Calculated properties

[SevenNet-l3i5 (machine-learned potential)] cubic perovskite calcium stannate, Sc_Ca, 1 in 8: substitution energy E_sub = 1.52 eV
[DFT-HSE06] BaSrCa4F12 in #12: computed electronic band gap = 8.87 eV
[WC] W2As3 in #12: density of states within about 0.4 eV of the Fermi energy = 0.408 states/eV per atom
[DFT-PBEsol] MoSi3C4 in #156, neutral Cu_i, 32-atom cell: net μ_spin per cell = 0.002 Bohr magnetons, maximum atom-resolved spin moment = 0.000 Bohr magnetons
[DFT-PBE] NbWAl10 in P312, neutral Al vacancy (site 4 of 5), 36-atom cell (remark: doubtful: the average over energy may be far from the value at the Fermi level itself, and can even change the other way): density of states within about 0.4 eV of the Fermi energy = 0.436 states/eV per atom
[DFT (LDA)] β-gallium selenide, freestanding sheet, 1 layer: average electron effective mass = 0.15 m_0
[DFT-PBE] ordered Ta0.75Nb0.25C in #123, (110)-oriented surface, 9.0 Å film: average nearest-neighbor distance ⟨d_NN⟩ = 2.141 Å, film thickness measured between the outermost atomic centers = 6.845 Å, minimum nearest-neighbour distance = 2.042 Å
[DFT (LDA)] MoOS in #129, freestanding sheet, 2 layers: density of states within about 0.2 eV of the Fermi energy = 0.541 states/eV per atom
[MACE-MPA-0+D3(BJ) (machine-learned potential)] thallium(I) oxide (Tl2O), neutral V_Tl in a sheet, 36-atom cell, O-rich: E_form = -0.10 eV
[DFT-PBE] NbC in F-43m (remark: doubtful: it includes the strain energy of another functional's geometry): formation enthalpy = -0.04 eV atom⁻¹ [experiment: NbC (Fm-3m): formation enthalpy = -33.2 kcal/mol, or -0.72 eV/atom (298 K)]
[DFT-PBEsol] tungsten trioxide (WO3) in #65, neutral V_W, under +0.75% of biaxial strain in the (110) plane, 32-atom cell, W-rich (remark: doubtful): E_form = 17.86 eV
[DFT-PBEsol] CoCu2 in #225, (111)-oriented surface, 12.8 Å film (remark: doubtful: the cells may differ in a second way, such as a distortion that only some of them made, so their differences needn't come from the stated change): net magnetic moment μ = 0.54 μB per atom
[DFT-PBE] Mg3MnTe4 in #115, neutral Mg_i, 32-atom cell: greatest distance moved by any host atom = 3.391 Å
[DFT-r2SCAN] fluorite-type nickel disilicide: density of states within about 0.2 eV of the Fermi energy = 0.272 states/eV per atom, average band velocity magnitude at E_F = 6.643 10⁵ m/s
[DFT-PBE] LiBC5, (010)-cut slab, about 12 Å thick ({10-10} on the underlying hexagonal axes), with Ge for the outermost C: average nearest-neighbor distance ⟨d_NN⟩ = 1.607 Å, thickness d from the bottommost to the topmost atom = 12.31 Å, distance from a substituted site to the nearest host atom in the film = 1.803 Å
[PW91] In2GaAlS6 in #146 (remark: doubtful: it includes the strain energy of another functional's geometry): formation enthalpy = -0.71 eV atom⁻¹
[DFT-r2SCAN] PdSe2 in Pa-3, (111) surface, 7.3 Å film: density of states within about 0.2 eV of the Fermi energy = 0.653 states/eV per atom
[DFT-PBEsol] ScAl2P3 in #187, (11-20)-oriented surface, 3.6 Å film: ionization energy = 5.14 eV
[DFT-PBEsol] monoclinic GaAlO3 in C2/m, (100) surface, 11.7 Å film: average nearest-neighbor distance ⟨d_NN⟩ = 1.844 Å, film thickness measured between the outermost atomic centers = 9.845 Å, minimum nearest-neighbour distance = 1.810 Å
[rev-vdW-DF2] niobium (Nb), (111)-oriented surface, 4.7 Å film: work function Φ = 3.87 eV [experiment: work function = 4.08 eV ((111) face)]
[revPBE+D3(BJ)] ordered Mg0.5Zn0.5Se in #166 (remark: doubtful): direction-averaged hole mass m_h (harmonic mean) = 0.553 m_0
[r2SCAN+rVV10] SnBiSbTe4 in #160, freestanding sheet, 2 layers (remark: doubtful): ionization energy = 4.84 eV
[PET-OMat-S (machine-learned potential)] PtNiGeSi in #31, (100)-oriented surface, 5.4 Å film: γ_surf = 1.31 J m⁻²
[PET-OMAD-S (machine-learned potential)] ordered Ge0.5Si0.5C in #160: cell volume per atom = 11.1 Å³ per atom